DFT results

| Compound | Space group | System | experimental value | Functional | Theoretical Eg [eV] |
|---|---|---|---|---|---|
| 3R-AgAlO2 | - | - | optical gap = 3.6 eV (powder, diffuse reflectance) | r2SCAN0 | 3.9 |
| ordered Ta0.5Nb0.5B2 | P6/mmm | 1/1 superlattice | - | HSE | 0.0 |
| Rh2PtTi2Al2 | P21/m | 2/2 superlattice | - | HISS+SOC | 0.4 |
| GaSe | - | free-standing 2D crystal, bilayer, 0° twist, Se atop Se | - | LDA | 1.6 |